{"formula": "AgAl₈", "sg": "I4/mmm", "xc": "r2SCAN", "shear modulus [GPa]": 43, "Young's modulus [GPa]": 111}
{"formula": "Al₃₁BN₃₂", "sg": "P4̄3m", "xc": "r2SCAN", "volume [Å³ per atom]": 10.3}
{"formula": "Ba₁₂FeRu₃O₂₈", "sg": "P1", "xc": "r2SCAN", "volume [Å³ per atom]": 15.7}
{"formula": "Ca₄Ni₃(CN)₂C", "sg": "C2/m", "xc": "LDA", "net moment [μB per atom]": 0.00}
{"formula": "β-K2SO4-type Rb₂MoO₄", "measured": "Rb2MoO4 (C2/m): volume = 20.24 Å³/atom (diffraction)", "xc": "r2SCAN+rVV10", "volume [Å³ per atom]": 19.7}
{"formula": "ZrGa2", "sg": "Cmmm", "case": "(110) surface", "xc": "r2SCAN", "work function [eV]": 4.53}
{"formula": "LiBiMgO₄", "sg": "Imma", "case": "neutral Bi-site vacancy", "xc": "r2SCAN", "change of the net moment by a vacancy [μB]": 1}
{"formula": "WMoNiP₃", "sg": "C2/m", "case": "(100) surface", "xc": "the study of a molecule's splitting in DFT (r2SCAN, on a path from the gas that only a learned potential relaxed)", "remark": "on the Ni4P side of (100)", "barrier to splitting gaseous H2S in r2SCAN [eV]": 0.00}